First-principles data

## ruthenium boride RuB2 in Pmmn
MS2 results
average DOS within approximately ±0.4 eV of the Fermi level: 0.218 states/eV per atom

## chromium bromide CrBr3 in R-3, -1% (0001) biaxial strain
vdW-DF-C09 results
remark: doubtful
average electron effective mass: 1.74 m0

## SnGeGaSb3S8 in Pm
r²SCAN results
remark: doubtful: it includes the strain energy of another functional's geometry
ΔEf: -0.23 eV/atom

## TiIn in P4/mmm
PET-OMAD-S (machine-learned potential) results
cell volume per atom: 18.4 Å³ per atom

## ordered Na0.5Li0.5S in P6_3/mmc
PBEsol results
lowest optical-branch frequency at the BZ center (negative for an imaginary mode): 24.07 cm⁻¹

## CaAl2SnO6 in R32
PBEsol results
remark: doubtful
harmonic mean of the directional hole effective masses: 1.919 m0

## face-centered cubic Pt
PBE results
cell volume per atom: 15.6 Å³ per atom
measured: volume = 15.08 Å³/atom (diffraction)

## HfAsI in P3m1, +2% biaxial strain in the (0001) plane, other dimensions held
HSE06 results
remark: doubtful: the step to a band edge, which was taken from another method's bands, may not hold here
theoretical energy gap: 2.12 eV

## ZrCu in P4/nmm
PBE results
remark: doubtful: it includes the strain energy of another functional's geometry
ΔEf: -0.11 eV/atom

## PbSiC2 in P3m1, -3% equibiaxial strain in (0001), other strain components zero
LDA results
theoretical energy gap: 1.13 eV

## Sc2Ge2Te5 in P-3m1, -1.2% biaxial strain in the (0001) plane
rev-vdW-DF2 results
lattice strain Δd/d0 of the (0001) planes: 0.844 %

## Si4C in Cm, -0.5% (0001) biaxial strain
PET-OMAD-S (machine-learned potential) results
cell volume per atom: 15.6 Å³ per atom

## GeSi3O8 in Cmmm, +3% biaxial strain in the (001) plane
HSE06@PBE results
theoretical smallest valence-to-conduction band gap at the same k-point: 5.576 eV

## ordered GaP0.2As0.4Sb0.4 in R3m, under 3 GPa
PBEsol results
remark: doubtful
average DOS within approximately ±0.2 eV of the Fermi level: 0.030 states/eV per atom

## HfSiO4 in R-3m
vdW-DF results
remark: doubtful: it includes the strain energy of another functional's geometry
ΔEf: -2.49 eV/atom
measured: HfSiO4 (hafnon (zircon structure), I41/amd): formation enthalpy = -2050.6 kJ/mol (298 K, drop solution calorimetry)

## niobium phosphide NbP in I4_1md, -1.6% (100) biaxial strain
PBE results
cell volume per atom: 15.7 Å³ per atom

## tetragonal WSi2 in I4/mmm, -1.5% (001) biaxial strain
PBE results
average DOS within approximately ±0.2 eV of the Fermi level: 0.101 states/eV per atom
E(ε) − E(0): 9.859 meV atom⁻¹
average in-plane stress (tensile positive): -7.884 GPa

## Mg4As2O9 in P-3, under 2 GPa
PBEsol results
theoretical smallest valence-to-conduction band gap at the same k-point: 1.528 eV

## Sn2CSi in R3m
PBE results
density: 5.271 g/cc
mean nearest-neighbour (NN) spacing: 2.172 angstrom
lattice parameter a: 3.920 angstrom
c-axis length: 19.71 angstrom
average C-site bond length (4 nearest neighbors): 2.242 angstrom

## calcium iodide CaI2 in P4_2/mnm
PW91 results
theoretical energy gap: 3.30 eV
measured: CaI2 (P-3m1): band gap = 6.0 eV

## cesium gold bismuth bromide Cs2AuBiBr6 in P4/mmm, under 2 GPa
WC results
cell volume per atom: 34.0 Å³ per atom

## ordered AlAs0.5Sb0.5 in P-4m2, +2% (001) biaxial strain
PBE results
lowest optical-branch frequency at the BZ center (negative for an imaginary mode): 80.68 cm⁻¹

## W2MoGe3Si3 in Cm, -0.75% (001) biaxial strain
SevenNet-l3i5 (machine-learned potential) results
E(ε) − E(0): 1.880 meV atom⁻¹
average in-plane stress (tensile positive): -2.780 GPa

## SnGeSb4Te8 in R-3m
LDA results
remark: doubtful: it includes the strain energy of another functional's geometry
ΔEf: -0.09 eV/atom